Simulation summary

Crystal	Symmetry	System	Theory	Remark	Result	measured
ilmenite-type MnSnO3	#148	-0.75% strain applied along the [1-100] axis	PET-OMat-S (machine-learned potential)	-	average volume per atom 12.6 A^3/atom	unstrained MnSnO3 (R-3): volume 12.02 Å³/atom (diffraction)
anosovite-type Ta3N5	-	-	TPSS	-	hole conductivity effective mass (directional harmonic mean) 0.543 m_e	-
ordered Ge0.5Si0.5O2	#5	-3.6% (001) biaxial strain, out-of-plane dimension fixed	HSE06@PBE	-	calculated lowest direct band-gap energy E_dir 6.212 eV	-
CsSnClIBr	#123	-1.2% strain applied along the [100] axis	DFT (r2SCAN)	doubtful	energy difference ΔE with respect to the unstrained lattice 0.978 meV per atom	-
BiSbSeTe2	#8	-	r2SCAN+D3(BJ)	-	average volume per atom 32.0 A^3/atom	-
SnNiF4	C2/c	-	PBE+U	-	largest local spin magnetic moment μ_spin 1.840 Bohr magnetons	-
ordered Sc0.875Ga0.125N	#187	-	PET-OMAD-S (machine-learned potential)	-	formation energy from the elements -1.74 eV/atom	-
Au2AlPbO4	#187	+3% (0001) biaxial strain	DFT (r2SCAN)	-	electronic density of states near the Fermi level (within about 0.4 eV) 0.225 states/eV per atom	-
ZrTa7C8	P2/m	at 7.5 GPa	DFT-PBEsol	-	average volume per atom 10.9 A^3/atom	-
SrHfSb2Se2	P4mm	-	DFT-PBE	-	lowest zone-center optical phonon frequency (negative if imaginary) -31.93 cm⁻¹	-
Tl5Te3	#140	-2% (100) biaxial strain	DFT-PBEsol	-	average volume per atom 29.9 A^3/atom	unstrained Tl5Te3 (I4/mcm): volume 31.44 Å³/atom (diffraction)
rhombohedral BaTiO3	-	-	RPBE	-	average volume per atom 14.1 A^3/atom	volume 12.85 Å³/atom (diffraction)
ScB3N4	#44	-	DFT (LDA)	-	electronic density of states near the Fermi level (within about 0.2 eV) 0.203 states/eV per atom	-
ordered W0.5Mo0.5S2	#187	at 6 GPa	GW (G0W0@PBE)	-	calculated bandgap energy 0.96 eV	W0.5Mo0.5S2 (alloy, P63/mmc) at ambient pressure: band gap 1.4 eV (photoluminescence at ambient conditions)
PbCaVO4	#107	-	revTPSS	doubtful: it includes the strain energy of another functional's geometry	formation energy from the elements -2.23 eV/atom	-
Ca3AsSb	#25	-1% (001) biaxial strain	DFT-PBE	without LO-TO splitting	highest phonon wavenumber at q = 0 (without LO–TO splitting) 235 cm⁻¹	-
WMoO4	P-6m2	+2% biaxial strain in the (0001) plane	PBE+D3(BJ)	-	energy difference ΔE with respect to the unstrained lattice 18.06 meV per atom; average in-plane stress (σxx + σyy)/2 (tensile > 0) 12.44 GPa	-
Ba3SrNb2O9	#164	-	DFT-PBEsol	-	formation energy from the elements -3.00 eV/atom	-
HfWN	#8	-	PET-MAD-S 1.6 (machine-learned potential)	-	K0 264 GPa	-
MnPt6Ni5	#123	+1% (001) biaxial strain	PET-OMat-S (machine-learned potential)	-	energy difference ΔE with respect to the unstrained lattice 2.080 meV per atom; average in-plane stress (σxx + σyy)/2 (tensile > 0) 2.305 GPa	-
TiSn3S8	R-3m	-	DFT-PBEsol	doubtful: it includes the strain energy of another functional's geometry	formation energy from the elements -0.59 eV/atom	-
ZrNb3	#65	-2.4% (001) biaxial strain	DFT-PBE	-	calculated bandgap energy 0.00 eV	unstrained Zr0.25Nb0.75 (alloy): band gap 0 eV (metallic, no gap)
MnCoNi6	#123	+3% (001) biaxial strain	DFT-PBE	-	magnetic moment per atom 1.15 μ_B/atom	-
AuPdIn8	#21	-	MACE-MPA-0 (machine-learned potential)	-	polycrystalline shear modulus in the Voigt-Reuss-Hill approximation 6.78 GPa; E_Hill 19.32 GPa; ν_VRH 0.424; vL (polycrystal) 2.523 km/s; shear sound speed (polycrystalline) 0.915 km/s; ΘD (elastic) 105.8 K	-